Simulation summary

HfO2 (P42/nmc); PET-OMat-S (machine-learned potential); average volume per atom: 11 A^3/atom [measured: HfO2 (P21/c): volume = 11.53 Å³/atom (diffraction)]
HgZnTe2 (P-4m2); Stillinger-Weber (force field); average volume per atom: 31 A^3/atom
cubic ordered Cd0.75Zn0.25S (No. 215); DFT (r2SCAN); average volume per atom: 24 A^3/atom
rhombohedral Ti4C3N (No. 166); DFT-PBEsol; average volume per atom: 10 A^3/atom